Compound	Space group	System	Functional	Remark	Result	expt.
Ca4CdAg3	Im-3m	-	HSE06 hybrid DFT	-	volume 27.0 Å³/atom	-
PuOs2Si2	I4/mmm	(100) surface, 6.1 Å film	DFT-LDA	-	work function Φ 4.59 eV	-
Ba3SrAg	Pm-3m	-	PET-MAD-S 1.6 (machine-learned potential)	-	Voigt–Reuss–Hill shear modulus 6.05 GPa; Young's modulus (Voigt–Reuss–Hill average) 14.90 GPa; C11 20.02 GPa; C12 3.92 GPa; C44 4.98 GPa; Poisson's ratio (Hill) 0.233	-
AgBrCl	P2_1/m	-	OFR2	-	density of states within about 0.2 eV of the Fermi energy 0.755 states/eV per atom	-
In5Al2Sb7	Cm	indium-site cadmium (site 1 of 5), substituted fraction x = 1/15	HSE06 hybrid DFT	-	theoretical max. energy gap near E_F 0.616 eV; theoretical electronic gap between occupied and empty levels 0.000 eV	-
Zn5S4Te	I-4	(100) surface, 4.3 Å film	HSE06 hybrid DFT	-	E_vac − E_VBM 6.30 eV	-
ordered MoS1.5Se0.5	R3m	selenium-site arsenic (site 1 of 2), substituted fraction x = 1/6	HSE06+D3(BJ)	doubtful: the run may have ended in a false, metastable or unconverged electronic or spin state	theoretical max. energy gap near E_F 0.557 eV; theoretical electronic gap between occupied and empty levels 0.000 eV; total magnetization of the cell 0.500 μ_B; largest local spin magnetic moment μ_spin 0.137 μ_B	MoS1.5Se0.5 (alloy, P63/mmc): optical gap 1.79 eV (1 layer, photoluminescence)
Ga3Al4P6As	R3m	-	r2SCAN meta-GGA	-	a-axis lattice constant 3.888 Å; c-axis length 66.63 Å	-